Simulation summary

monoclinic WCo2 (space group #12) by PET-OMat-S (machine-learned potential) -> G_H 110.9 GPa, aggregate Young's modulus Y (VRH) 290.8 GPa, Poisson's ratio (Hill) 0.311, longitudinal sound velocity v_l (polycrystalline) 5.435 km s⁻¹, shear sound speed (polycrystalline) 2.847 km s⁻¹, Debye temperature from elastic constants 411.8 K
trigonal Fe6O (space group #162) by PET-OMat-S (machine-learned potential) (remark: doubtful: the cell is unstable against strain in DFT) -> G_H 17.55 GPa, aggregate Young's modulus Y (VRH) 48.52 GPa, elastic stiffness constant C11 93.96 GPa, elastic stiffness constant C12 75.16 GPa, elastic stiffness constant C13 34.59 GPa, elastic stiffness constant C33 142.1 GPa
trigonal B2PSb (space group #156) by PET-MAD-S 1.6 (machine-learned potential) -> G_H 105.9 GPa, aggregate Young's modulus Y (VRH) 252.1 GPa, elastic stiffness constant C11 284.7 GPa, elastic stiffness constant C12 72.70 GPa, elastic stiffness constant C13 37.56 GPa, elastic stiffness constant C33 359.5 GPa
monoclinic ZrPt3Ge2Si2 (space group #6) by MACE-MPA-0 (machine-learned potential) -> G_H 37.36 GPa, aggregate Young's modulus Y (VRH) 101.7 GPa, Poisson's ratio (Hill) 0.361, longitudinal sound velocity v_l (polycrystalline) 4.051 km s⁻¹, shear sound speed (polycrystalline) 1.891 km s⁻¹, Debye temperature from elastic constants 244.4 K
cubic ordered V6GaSi0.5Ge0.5 (space group #202) by PET-OMat-S (machine-learned potential) -> G_H 27.52 GPa, aggregate Young's modulus Y (VRH) 77.94 GPa, elastic stiffness constant C11 177.7 GPa, elastic stiffness constant C12 143.1 GPa, elastic stiffness constant C44 37.53 GPa, Poisson's ratio (Hill) 0.416
Fe2CoPt3 (space group P2/m) by PET-OMat-S (machine-learned potential) -> G_H 87.03 GPa, aggregate Young's modulus Y (VRH) 225.9 GPa, Poisson's ratio (Hill) 0.298, longitudinal sound velocity v_l (polycrystalline) 4.473 km s⁻¹, shear sound speed (polycrystalline) 2.400 km s⁻¹, Debye temperature from elastic constants 332.3 K
trigonal Sn2GeSSe5 (space group #156) by LDA -> G_H 18.93 GPa, aggregate Young's modulus Y (VRH) 48.89 GPa, elastic stiffness constant C11 112.7 GPa, elastic stiffness constant C12 36.70 GPa, elastic stiffness constant C13 25.84 GPa, elastic stiffness constant C33 30.50 GPa
monoclinic Sc5Co (space group #12) by PET-OMat-S (machine-learned potential) -> G_H 29.72 GPa, aggregate Young's modulus Y (VRH) 76.01 GPa, Poisson's ratio (Hill) 0.279, longitudinal sound velocity v_l (polycrystalline) 5.164 km s⁻¹, shear sound speed (polycrystalline) 2.860 km s⁻¹, Debye temperature from elastic constants 340.5 K
monoclinic ordered Zn0.5Hg0.5SnSe2 (space group #10) by PET-OMat-S (machine-learned potential) -> G_H 11.79 GPa, aggregate Young's modulus Y (VRH) 32.91 GPa, Poisson's ratio (Hill) 0.396, longitudinal sound velocity v_l (polycrystalline) 3.153 km s⁻¹, shear sound speed (polycrystalline) 1.310 km s⁻¹, Debye temperature from elastic constants 151.4 K
cubic Ne (space group #225), external pressure of 4 GPa by rVV10 -> G_H 8.52 GPa, aggregate Young's modulus Y (VRH) 22.99 GPa, elastic stiffness constant C11 30.99 GPa, elastic stiffness constant C12 22.56 GPa, elastic stiffness constant C44 13.60 GPa
Ta6MoW4Cu (space group Imm2) by EAM (force field) -> G_H 88.10 GPa, aggregate Young's modulus Y (VRH) 231.6 GPa, Poisson's ratio (Hill) 0.315, longitudinal sound velocity v_l (polycrystalline) 4.436 km s⁻¹, shear sound speed (polycrystalline) 2.307 km s⁻¹, Debye temperature from elastic constants 301.6 K
tetragonal PdCu2Al (space group #123) by EAM (force field) (remark: doubtful: it relaxed to a cell whose proportions differ from the given one's by over 8%) -> G_H 31.46 GPa, aggregate Young's modulus Y (VRH) 86.49 GPa, elastic stiffness constant C11 146.8 GPa, elastic stiffness constant C12 96.83 GPa, elastic stiffness constant C13 107.2 GPa, elastic stiffness constant C33 122.3 GPa
trigonal ordered Hf0.25Zr0.75P (space group #156) by PET-OMat-S (machine-learned potential) -> G_H 79.75 GPa, aggregate Young's modulus Y (VRH) 200.4 GPa, energy difference ΔE with respect to the P-3m1 ordered configuration -0.708 meV atom⁻¹, Poisson's ratio (Hill) 0.256, longitudinal sound velocity v_l (polycrystalline) 6.145 km s⁻¹, shear sound speed (polycrystalline) 3.517 km s⁻¹
tetragonal WTaPd4 (space group #123) by PET-OMat-S (machine-learned potential) -> G_H 72.48 GPa, aggregate Young's modulus Y (VRH) 192.6 GPa, elastic stiffness constant C11 328.0 GPa, elastic stiffness constant C12 91.02 GPa, elastic stiffness constant C13 147.5 GPa, elastic stiffness constant C33 260.5 GPa
monoclinic PbZrP2O8 (space group #12) by SevenNet-0 (machine-learned potential) -> G_H 32.44 GPa, aggregate Young's modulus Y (VRH) 81.94 GPa, Poisson's ratio (Hill) 0.263, longitudinal sound velocity v_l (polycrystalline) 4.692 km s⁻¹, shear sound speed (polycrystalline) 2.661 km s⁻¹, Debye temperature from elastic constants 359.2 K
tetragonal ZnY2SiN4 (space group #121), keeping the ZnY2GeN4 lattice by PBEsol -> G_H 30.47 GPa, aggregate Young's modulus Y (VRH) 83.59 GPa, elastic stiffness constant C11 145.2 GPa, elastic stiffness constant C12 85.82 GPa, elastic stiffness constant C13 90.97 GPa
hexagonal MnNiSn (space group #194) by MACE-MPA-0 (machine-learned potential) -> G_H 32.67 GPa, aggregate Young's modulus Y (VRH) 89.11 GPa, elastic stiffness constant C11 178.2 GPa, elastic stiffness constant C12 138.5 GPa, elastic stiffness constant C13 48.07 GPa, elastic stiffness constant C33 173.2 GPa
cubic Cs2PdF6 (space group #225) by PBEsol -> G_H 7.14 GPa, aggregate Young's modulus Y (VRH) 18.83 GPa, elastic stiffness constant C11 26.80 GPa, elastic stiffness constant C12 12.53 GPa, elastic stiffness constant C44 7.15 GPa
hexagonal TaC (space group #194), starting from the NiAs-type structure by PET-MAD-S 1.6 (machine-learned potential) -> G_H 186.5 GPa, aggregate Young's modulus Y (VRH) 446.0 GPa, energy difference ΔE vs. the rock salt (B1) structure 362.4 meV atom⁻¹, Poisson's ratio (Hill) 0.196, longitudinal sound velocity v_l (polycrystalline) 6.010 km s⁻¹, shear sound speed (polycrystalline) 3.696 km s⁻¹; vs expt.: TaC (B1, Fm-3m): shear modulus 220 GPa (300 K); TaC (Fm-3m): Young's modulus 537 GPa (room-temperature experiment of Brown et al. 1966), Poisson's ratio 0.24 (298 K)
tetragonal Ti5MoSi2 (space group #115) by PET-OMat-S (machine-learned potential) -> G_H 61.66 GPa, aggregate Young's modulus Y (VRH) 161.5 GPa, elastic stiffness constant C11 223.5 GPa, elastic stiffness constant C12 109.2 GPa, elastic stiffness constant C13 85.13 GPa, elastic stiffness constant C33 264.9 GPa
InB6N4P3 (space group Imm2) by PET-OMat-S (machine-learned potential) -> G_H 143.6 GPa, aggregate Young's modulus Y (VRH) 347.7 GPa, Poisson's ratio (Hill) 0.210, theoretical Vickers hardness (H_v, empirical model) 21.69 GPa, longitudinal sound velocity v_l (polycrystalline) 9.784 km s⁻¹, shear sound speed (polycrystalline) 5.927 km s⁻¹
hexagonal Na2NbVS4 (space group #187) by r2SCAN -> G_H 55.20 GPa, aggregate Young's modulus Y (VRH) 135.3 GPa, elastic stiffness constant C11 170.9 GPa, elastic stiffness constant C12 51.62 GPa, elastic stiffness constant C13 35.60 GPa
cubic CrZn (space group #221) by MACE-MPA-0 (machine-learned potential) (remark: doubtful: the cell is unstable against strain in DFT) -> G_H 58.06 GPa, aggregate Young's modulus Y (VRH) 145.1 GPa, Poisson's ratio (Hill) 0.250, longitudinal sound velocity v_l (polycrystalline) 5.068 km s⁻¹, shear sound speed (polycrystalline) 2.926 km s⁻¹, Debye temperature from elastic constants 397.8 K
WCo5PtAl (space group Amm2) by MACE-MPA-0 (machine-learned potential) -> G_H 94.53 GPa, aggregate Young's modulus Y (VRH) 249.4 GPa, Poisson's ratio (Hill) 0.319, longitudinal sound velocity v_l (polycrystalline) 5.466 km s⁻¹, shear sound speed (polycrystalline) 2.818 km s⁻¹, Debye temperature from elastic constants 407.9 K